Calculations on a nanosheet of MoO$_{11}$Ta$_{2}$W in R3m (2 monolayers) with optB88-vdW yield a mean electron mass of 0.59 m_e.
Calculations on FOPu(100) in P4/nmm (slab thickness = 5.9 Å) with PBEsol yield a surface energy of 1.0 J/m2.
With r²SCAN+rVV10, we obtain for a Hf$_\text{W}$ center in 2H-Te$_{2}$W (1 of 8 replaced) a lattice constant a of 3.578 Å, a lattice constant c of 14.11 Å, a mean distance from the doped site to its 6 nearest neighbours of 2.822 Å and a change in volume per atom of 1.457 %.
With BEEF-vdW, we obtain for a Cu$_\text{Ti}^{0}$ center (next to 4 Cu and 8 Ti) in CuTi$_{3}$ in P4/mmm (32-atom simulation cell, Cu-rich chemical potentials) (remark: doubtful: it includes the strain energy of another functional's geometry) a defect formation energy of 0.3 eV.
Calculations on As$_{2}$Bi$_{2}$Hf$_{3}$Zr in P3m1 with PET-OMat-S (machine-learned potential) (remark: without LO-TO splitting) yield a top optical phonon of 252 cm-1.
With EV93, we obtain for S substituting for Te (3-fold site) in a sheet of Sb2Te3 (1 in 36) (remark: doubtful) an ionization energy of 4.6 eV.
With r²SCAN, we obtain for Sn3Si13 in Cm a lattice constant a of 26.11 Å, a lattice constant b of 3.994 Å and a lattice constant c of 6.935 Å.
With PET-OMAD-S (machine-learned potential), we obtain for Ge$_{3}$La$_{4}$SiZn$_{4}$ in Imm2 a volume of 22 Å³/atom.
Calculations on a Si$_\text{Ga}$ center (4-fold site) in inverse spinel CuGa$_{2}$O$_{4}$ in Imma (1 of 8 replaced) with r²SCAN yield a lattice constant a of 5.640 Å, a lattice constant b of 5.813 Å, a lattice constant c of 8.603 Å, a mean distance from the doped site to its 4 nearest neighbours of 1.667 Å and a change in volume per atom of -1.346 %.
With PET-OMat-S (machine-learned potential), we obtain for Nb6WIr in Amm2 a bulk modulus of 210 GPa.
Calculations on a V$_\text{S}^{0}$ center (site 2 of 5) in Hf$_{2}$S$_{10}$TaZr$_{2}$ in P$\bar{3}$m1 (simulation box of 45 atoms) with HSE12 yield a density of states within about 0.4 eV of the Fermi level of 0.137 states/eV per atom.
With HSE12s, we obtain for cubic InP(110) in F$\bar{4}$3m (slab thickness = 18.7 Å) (remark: doubtful: it includes the strain energy of another functional's geometry) a surface energy of 0.7 J/m2. As measured, the (110) surface of InP (F-43m) has a surface energy of 0.86 J/m² (single crystal, (110) face, indentation bend fracture).
Calculations on the (010) surface of Fe2GeO5 in Cmcm (9.8 Å film) with r²SCAN yield a mean distance to the nearest neighbour of 1.869 Å, a distance between the film's outermost nuclei of 8.807 Å and a shortest distance between two atoms of 1.775 Å.
With MACE-MPA-0 (machine-learned potential), we obtain for a V$_\text{Mn}^{0}$ center (next to 12 Mn) in FeMn$_{7}$ in Fm$\bar{3}$m (32-atom simulation cell, Fe-rich chemical potentials) a defect formation energy of 2.0 eV.
Calculations on Al$_{5}$GaNi$_{6}$ in Cmmm with MACE-MPA-0 (machine-learned potential) yield a volume of 12 Å³/atom.
With PBEsol, we obtain for a V$_\text{F}^{0}$ center in F$_{6}$HfLi$_{2}$ in P$\bar{3}$1m (27-atom supercell, referenced to the pure elements) a defect formation energy of 6.8 eV.
With r²SCAN+D3(BJ), we obtain for CdZn6S7 in R3m a calculated widest gap near the Fermi level of 2.181 eV and a calculated gap between filled and empty levels of 2.181 eV.
With PBEsol, we obtain for a neutral P vacancy in Ba4SnP in P4/mmm (24-atom cell, from the pure elements) a defect formation energy of 3.1 eV.
Calculations on a V$_\text{Cl}^{0}$ center (8-fold site) in alpha-Cl$_{3}$NY$_{2}$ (24-atom supercell, referenced to the pure elements) with r²SCAN (remark: doubtful) yield a defect formation energy of 4.7 eV.
Calculations on the (100) surface of SrRuGe3 in I4mm (13.3 Å film) with vdW-DF-cx yield a work function of 3.5 eV.
With r²SCAN+D3(BJ), we obtain for the (010) surface of RbHS in P21/m (15.1 Å film) a surface energy of 0.3 J/m2.
With HSE06+D3(BJ), we obtain for Ge$_{2}$S$_{3}$Se in Cm an energy of formation of -0.4 eV/atom.
Calculations on a Fe$_\text{Cu}$ center (5-fold site) in alpha-Cu$_{3}$O$_{8}$V$_{2}$ (1 of 6 replaced) with PBEsol+U (remark: doubtful) yield a calculated widest gap near the Fermi level of 1.045 eV and a calculated gap between filled and empty levels of 0.000 eV. As measured, undoped Cu3O8V2 (P-1) has a band gap of 2.18 eV (powder, diffuse reflectance).
Calculations on As$_{4}$BaGe$_{2}$Sr$_{3}$ in P2$_{1}$ with HSEsol yield a median energy of the optical transitions of 3.664 eV.
Calculations on AgTi$_{2}$ in I4/mmm with LDA yield a density of states within about 0.4 eV of the Fermi level of 0.836 states/eV per atom.
Calculations on Ir$_{2}$Rh(001) in Immm (slab thickness = 8.1 Å) with PBEsol yield a density of states within about 0.2 eV of the Fermi level of 1.341 states/eV per atom.
Calculations on Ni$_{2}$PdPt(11$\bar{2}$0) in R$\bar{3}$m (slab thickness = 6.6 Å) with PBEsol yield a net moment of 0.5 μB/atom.
Calculations on the (11-20) surface of La2NiTiO6 in R-3 (5.6 Å film) with HISS (remark: not the ground state) yield a largest spin moment on one atom of 1.725 μB.
With MACE-MPA-0 (machine-learned potential), we obtain for AgBr$_{12}$CuPd$_{2}$ in C2/m (remark: doubtful: it includes the strain energy of another functional's geometry) an energy of formation of -0.4 eV/atom.
Calculations on Fr$_{2}$I$_{4}$Sn(100) in I4/mmm (slab thickness = 12.3 Å) with SCAN+rVV10 yield an electron affinity of 3.4 eV.
With PBEsol, we obtain for a Sb$_\text{Sn}$ center in CSi$_{6}$Sn in P3m1 (1 of 4 replaced) a density of states within about 0.4 eV of the Fermi level of 0.163 states/eV per atom.
Calculations on GeLi$_{4}$S$_{6}$Si in Cm with PBEsol+D3(BJ) yield an energy of formation of -1.1 eV/atom.